DFT results

DFT (PBEsol) run on RbTl2NbSe4 in I-42m, at 1 GPa finished: cell volume per atom = 29.8 Å³/atom
hybrid DFT (HSE06) run on PdCu2Ga in P4/mmm, No. 123 finished: cell volume per atom = 13.3 Å³/atom
DFT (PBEsol) run on Na2CsNbO4 in I-42m, No. 121 finished: cell volume per atom = 17.7 Å³/atom
DFT (r2SCAN) run on zinc-blende GaN in F-43m, at 3 GPa finished: cell volume per atom = 11.3 Å³/atom [experiment: GaN (P63mc) at ambient pressure: volume = 11.52 Å³/atom (diffraction)]
r²SCAN+D3(BJ) run on hcp Mg in P63/mmc finished: cell volume per atom = 21.8 Å³/atom [experiment: volume = 23.79 Å³/atom (diffraction)]
SOGGA run on MgLa2Y in P4mm, No. 99, biaxial ε∥ = +1.6%, (001) plane finished: cell volume per atom = 30.7 Å³/atom
PET-OMat-S (machine-learned potential) run on Hg4ZnSe2Te3 in R3m, No. 160 finished: cell volume per atom = 33.0 Å³/atom
rev-vdW-DF2 run on Ba3SeTe2 in Immm, No. 71 finished: cell volume per atom = 41.3 Å³/atom
DFT (PBEsol) run on Li2Ba2ZrSe5 in C2/m, No. 12 finished: cell volume per atom = 25.4 Å³/atom
DFT (r2SCAN) run on MgCdTe2 in P-4m2, +3% biaxial strain in the (001) plane finished: cell volume per atom = 35.0 Å³/atom
r²SCAN-L run on Rb2ZrCl6 (rubidium hexachlorozirconate) in P-3m1, No. 164 finished: cell volume per atom = 28.0 Å³/atom [experiment: Rb2ZrCl6 (Fm-3m): volume = 29.29 Å³/atom (diffraction)]
SevenNet-l3i5 (machine-learned potential) run on CoSi (cobalt monosilicide) in Pnma, No. 62 finished: cell volume per atom = 11.6 Å³/atom
Stillinger-Weber (force field) run on Cd3Hg3SeTe5 in Pmm2, No. 25 finished: cell volume per atom = 32.8 Å³/atom
DFT (r2SCAN) run on Be2ZnCdS4 in Pc, No. 7 finished: cell volume per atom = 17.9 Å³/atom
PET-MAD-S 1.6 (machine-learned potential) run on Mg2CdZn2Te5 in I-4m2, No. 119 finished: cell volume per atom = 31.8 Å³/atom
vdW-DF-cx run on BaPt2Zn4 in I4/mmm, No. 139 finished: cell volume per atom = 17.3 Å³/atom
BLYP run on Hf2Ta2CN3 in P4mm, No. 99 finished: cell volume per atom = 11.8 Å³/atom
PET-OMat-S+D3(BJ) (machine-learned potential) run on Mg4SeTe3 in I-42m finished: cell volume per atom = 31.1 Å³/atom
DFT (r2SCAN) run on CsNa2CeCl6 in R3, No. 146 finished: cell volume per atom = 30.6 Å³/atom
DFT (PBEsol) run on Nb2C (diniobium carbide) in P-3m1, No. 164, -1.2% uniaxial deformation along [0001] finished: cell volume per atom = 13.7 Å³/atom
DFT (PBEsol) run on AgCuAl2O4 in P-6m2, No. 187, biaxial ε∥ = +1%, (0001) plane finished: cell volume per atom = 10.6 Å³/atom
DFT (r2SCAN) run on In3Al2PAs4 in R3m, No. 160 finished: cell volume per atom = 25.6 Å³/atom
PET-OMat-S+D3(BJ) (machine-learned potential) run on RbLiTe in P-6m2, No. 187 finished: cell volume per atom = 32.8 Å³/atom
MS0 run on BaSWO6 in P3, No. 143 finished: cell volume per atom = 15.9 Å³/atom